Calculated properties

Q: What does DFT-r2SCAN give for a (001)-oriented film of intermetallic CoPt (about 9 Å thick ({311} on the underlying cubic axes), with Ir for the outermost Pt)?
A: The density of states within about 0.2 eV of the Fermi level is 0.922 states/eV per atom, the spin polarisation near the Fermi level is -50.86 % and the largest spin moment on one atom is 2.146 μB.

Task: estimate the MACE-MPA-0 (machine-learned potential) result for a sheet of PtSeTe (space group P3m1) (1 layer) (remark: doubtful: it includes the strain energy of another functional's geometry).
Answer: energy of formation -0.36 eV/atom

Q: What does DFT (LDA) give for ordered AlP$_{0.8}$As$_{0.2}$ (100) (space group I-4, No. 82) (8.8 Å film)?
A: The calculated band gap is 0.54 eV.

Q: What does DFT (LDA) give for ordered In$_{0.5}$Al$_{0.25}$Ga$_{0.25}$Te (space group P3m1, No. 156)?
A: The energy of formation is -0.29 eV/atom.

Q: What does DFT-r2SCAN give for LiBO$_{2}$ (space group P2$_{1}$/c, No. 14)?
A: The lattice constant a is 5.810 Å, the lattice constant b is 4.357 Å, the lattice constant c is 6.398 Å, the density is 2.247 g/cm³, the mean distance to the nearest neighbour is 1.495 Å and the β of the conventional cell is 114.8 °.
Experiment gives LiBO2 (P21/c) a = 5.853, b = 4.346 Å (monoclinic, infinite BO2 chains, single crystal, P2_1/c setting, single-crystal XRD, on the paper's own axes) and a density of 2.18 g/cm³.

Q: What does DFT-PBE give for a fluorine-for-oxygen substitution (F$_{\mathrm{O}}$) in titanium oxide TiO$_{2}$ (space group P3$_{1}$21, No. 152) (1 in 18)?
A: The substitution energy is 0.71 eV.

Q: What does DFT-PBE give for a (0001)-oriented film of intermetallic ScHf$_{3}$ (about 10 Å thick, with Ta for the outermost Hf)?
A: The density of states within about 0.2 eV of the Fermi level is 1.204 states/eV per atom.

Q: What does rev-vdW-DF2 give for Sb substituting for S (3-fold site) in Bi2S3 (space group R-3m) (4.76% Sb)?
A: The net spin moment of the cell is 0.925 μB and the largest spin moment on one atom is 0.117 μB.